{"compound": "Al4IrEuSi2", "space_group": "P4/mmm", "experiment": "saturation moment per atom = 0.875 μB (tetragonal ordered KCu4S3-type, single crystal, 2 K, isothermal magnetization)", "method": "r2SCAN", "net magnetization [μ_B/atom]": 0.00}
{"compound": "Co2Hf5", "space_group": "C2/c", "method": "r2SCAN", "net magnetization [μ_B/atom]": 0.00}
{"compound": "Co3Ba2F10", "space_group": "C2/m", "method": "r2SCAN+U", "net magnetization [μ_B/atom]": 0.00}
{"compound": "TiNiZnO4", "space_group": "Imma", "method": "r2SCAN+U", "net magnetization [μ_B/atom]": 0.00}
{"compound": "Pt12CrHf3", "space_group": "P4/mmm", "method": "r2SCAN", "net magnetization [μ_B/atom]": 0.21}
{"compound": "CuCoTi2", "space_group": "P4/mmm", "method": "r2SCAN", "net magnetization [μ_B/atom]": 0.02}
{"compound": "PdCu2K3F9", "space_group": "P4/mmm", "method": "r2SCAN+U", "net magnetization [μ_B/atom]": 0.00}
{"compound": "NiAcSrO4", "space_group": "I4mm", "method": "r2SCAN+U", "net magnetization [μ_B/atom]": 0.14}